K2TlVO4 in Ccc2
functional: DFT (r2SCAN)
ΔE<sub>f</sub>: -2.1 eV/atom

bismuth cadmium oxide BiCdO<sub>3</sub> in #14
functional: r²SCAN+D4
ΔE<sub>f</sub>: -1.2 eV/atom

Ga<sub>3</sub>S<sub>3</sub>Br<sub>2</sub>Cl in #4
functional: DFT (PBE)
ΔE<sub>f</sub>: -0.8 eV/atom

Mn6Au2Sn in P4/nmm
functional: DFT (r2SCAN)
mass density: 9.61 g cm⁻³
atomization energy per atom: 3.50 eV/atom
DOS at E<sub>F</sub>: 0.30 per eV per atom

intermetallic LiTiRhSn in #216
functional: DFT (r2SCAN)
ΔE<sub>f</sub>: -0.7 eV/atom

berlinite AlPO<sub>4</sub> in #152
functional: hybrid DFT (HSE06)
ΔE<sub>f</sub>: -2.8 eV/atom
measured: formation enthalpy = -1734 kJ/mol (berlinite, hexagonal, 298 K)

Zn2SiSe4 in I-42m
functional: hybrid DFT (HSE06)
calculated min. direct gap: 3.21 eV
mass density: 4.62 g cm⁻³
E<sub>hull</sub> (compound itself excluded from the hull): 22 meV/atom

manganese nickel silicide Mn<sub>2</sub>NiSi<sub>6</sub> in #65, NM calculation
functional: DFT (r2SCAN)
bulk modulus K: 184 GPa

Li2CdGe in P-3m1
functional: DFT (r2SCAN)
mass density: 4.48 g cm⁻³
E<sub>hull</sub> (compound itself excluded from the hull): -25 meV/atom
atomization energy per atom: 2.36 eV/atom
DOS at E<sub>F</sub>: 0.08 per eV per atom

hexagonal MnFeP
functional: DFT (PBE)
total magnetic moment per atom: 1.4 Bohr magnetons per atom

Ba<sub>2</sub>CuO<sub>2</sub>Cl in #166
functional: DFT (r2SCAN)
cell volume per atom: 25 Å³/atom
measured: volume = 24.99 Å³/atom (diffraction)

Ni<sub>6</sub>Fe<sub>3</sub>Si<sub>3</sub>O<sub>16</sub> in #5
functional: hybrid DFT (HSE06)
total magnetic moment per atom: 0.6 Bohr magnetons per atom

MnFeCrTcO<sub>6</sub> in #146
functional: r²SCAN+U
mass density: 5.60 g cm⁻³
E<sub>hull</sub> (compound itself excluded from the hull): 59 meV/atom

TlBaLaCuO<sub>5</sub> in #5
functional: DFT (r2SCAN)
ΔE<sub>f</sub>: -2.1 eV/atom

Li<sub>2</sub>Mo<sub>3</sub>N<sub>2</sub>S<sub>4</sub> in #8
functional: r²SCAN+rVV10
cell volume per atom: 13 Å³/atom

sodium strontium phosphide NaSrP in #189
functional: r²SCANh
total magnetic moment per atom: 0.0 Bohr magnetons per atom